Computed values

At the GFN1-xTB (tight binding) level, InAl3Ga2As6 [P3m1] shows a cell volume per atom of 22.9 Å³/atom.
According to WC, AgInI₂ [I4/mcm, no. 140] has a cell volume per atom of 31.3 Å³/atom.
At the PET-OMat-S (machine-learned potential) level, PbSi2Ge3 [P1] shows a cell volume per atom of 25.2 Å³/atom.
At the PW91 level, InAs shows a cell volume per atom of 29.3 Å³/atom. Measurements on InAs (F-43m) find a volume of 27.79 Å³/atom (diffraction).
At the DFT (PBE) level, ZrGeHf4O12 [I222] shows a cell volume per atom of 23.7 Å³/atom.
According to PET-OMAD-S (machine-learned potential), ordered PbS₀.₆Se₀.₄ [R3̄m, no. 166] has a cell volume per atom of 26.8 Å³/atom.
At the PET-OMAD-S (machine-learned potential) level, ScTaGe₄ [F222, no. 22] shows a cell volume per atom of 16.5 Å³/atom.
According to PET-OMat-S (machine-learned potential), Cd₆ZnHgSe₈ [P1, no. 1] has a cell volume per atom of 29.2 Å³/atom.
At the MEAM (force field) level, PtCu₅ [Cmmm, no. 65] shows a cell volume per atom of 12.4 Å³/atom.
At the r²SCAN+rVV10 level, Sc [Fm3̄m, no. 225] shows a cell volume per atom of 24.9 Å³/atom. In the lab, Sc (Fm-3m) shows a volume of 23.41 Å³/atom (diffraction).
At the DFT (PBEsol) level, AuO₂ [I4₁/amd, no. 141] shows a cell volume per atom of 13.6 Å³/atom.
At the rigid-ion Morse (force field) level, Zr3GeO8 [I-42m] shows a cell volume per atom of 11.1 Å³/atom. In experiments on it, the volume is 10.91 Å³/atom (diffraction).
According to PET-OMat-S (machine-learned potential), ordered Sn₀.₁₂₅Si₀.₃₇₅Ge₀.₅ [P4̄3m, no. 215] has a cell volume per atom of 23.7 Å³/atom.
According to PET-OMat-S+D3(BJ) (machine-learned potential), ordered ZnS₀.₇₅Se₀.₂₅ [P3m1, no. 156] has a cell volume per atom of 20.3 Å³/atom.
According to DFT (PBEsol), NbFeSb half-Heusler has a cell volume per atom of 17.0 Å³/atom.
According to SevenNet-l3i5+D3(BJ) (machine-learned potential), ScTi₂TaO₈ [I4̄, no. 82] has a cell volume per atom of 10.3 Å³/atom.
At the revPBE level, Pb2SSe [P4/mmm] shows a cell volume per atom of 29.2 Å³/atom.
At the SevenNet-l3i5 (machine-learned potential) level, Ru₂FeSn [Fm3̄m, no. 225] shows a cell volume per atom of 14.8 Å³/atom. Measurements on it find a volume of 14.91 Å³/atom (diffraction).
At the MS2 level, ordered Sn₀.₅Ge₀.₅ [Fmmm, no. 69] shows a cell volume per atom of 22.6 Å³/atom.
According to MACE-MPA-0 (machine-learned potential), ordered Sn₀.₇₅Ge₀.₂₅O₂ [Cmmm, no. 65] has a cell volume per atom of 11.8 Å³/atom.
According to DFT (PBEsol), WNi [P4/mmm, no. 123] has a cell volume per atom of 13.0 Å³/atom.
According to DFT (PBEsol), alpha-GaPO4 [P3121] has a cell volume per atom of 13.0 Å³/atom. Experimentally, it has a volume of 12.74 Å³/atom (293 K, diffraction).
According to r2SCAN meta-GGA, HfTa₂Si₆ [C222, no. 21] has a cell volume per atom of 14.9 Å³/atom.
At the DFT (PBEsol) level, SnGeSeTe [R3m, no. 160] shows a cell volume per atom of 26.2 Å³/atom.
According to PET-MAD-S 1.6 (machine-learned potential), IrPtSi₂ [P2₁/m, no. 11] has a cell volume per atom of 14.7 Å³/atom.
At the DFT (PBE) level, reidite (ZrSiO4) [I41/a] shows a cell volume per atom of 10.1 Å³/atom. Experimentally, it has a volume of 9.81 Å³/atom (diffraction).
According to DFT (PBE), HfVZn₆ [P4/mmm, no. 123] has a cell volume per atom of 15.2 Å³/atom.
According to r2SCAN meta-GGA, Be₂SiGeAs₄ [I4̄, no. 82] has a cell volume per atom of 19.4 Å³/atom.
At the MACE-MPA-0 (machine-learned potential) level, ordered Sn₀.₅Ge₀.₅Se₂ [P2₁/c, no. 14] shows a cell volume per atom of 27.4 Å³/atom.
According to DFT (PBEsol), WGeSi [C2/m, no. 12] has a cell volume per atom of 14.2 Å³/atom.
According to PET-OMat-S (machine-learned potential), ordered BaSi₁.₂₅Ge₀.₇₅ [C2, no. 5] has a cell volume per atom of 27.0 Å³/atom.
According to DFT (PBE), Ir₂Rh₃NiAl₆ [Pmmm, no. 47] has a cell volume per atom of 13.4 Å³/atom.